First-principles data

Al3 Au1 Si2 Y3 in P-62m / r2SCAN+SOC / average volume per atom 19.7 Å³/atom
Al1 In3 O4 in Amm2 / GGA-PBEsol / average volume per atom 16.7 Å³/atom
In3Te2 in C2/m / MACE-MPA-0 (machine-learned potential) / average volume per atom 32.0 Å³/atom
Be1 Li2 Si1 in Imm2 / OFR2 / average volume per atom 11.8 Å³/atom
rock-salt CaTe / r2SCAN+D4 / average volume per atom 32.2 Å³/atom [observed: volume 31.93 Å³/atom (diffraction)]
C1 Ge5 Si8 Sn2 in Pm / r²SCAN / average volume per atom 21.1 Å³/atom
Ba3 In2 O4 S2 in I4/mmm / GGA-PBEsol / average volume per atom 19.6 Å³/atom
As2 Cr1 Mo1 in Pmc21 / r2SCAN+rVV10 / average volume per atom 14.9 Å³/atom
As1 Ba2 Pt6 Si1 in R-3m / GGA-PBEsol / average volume per atom 20.8 Å³/atom
Ag4 Cu1 S2 in R-3m / PET-OMat-S (machine-learned potential) / average volume per atom 18.7 Å³/atom
Se4 Zr3 in C2/m / GGA-PBEsol / average volume per atom 21.9 Å³/atom
Hf3 In1 Rh4 in C2/m / GGA-PBEsol / average volume per atom 16.8 Å³/atom
La2Pt2SiGe3 in Amm2 / r²SCAN / average volume per atom 20.8 Å³/atom
Ca5 Sn10 Sr1 in Amm2 / GGA-PBEsol / average volume per atom 27.7 Å³/atom
MgZn2S3 in Imm2 / HSE / average volume per atom 20.8 Å³/atom
Fe1 Ta2 V1 in P4/mmm / PET-OMat-S (machine-learned potential) / average volume per atom 15.0 Å³/atom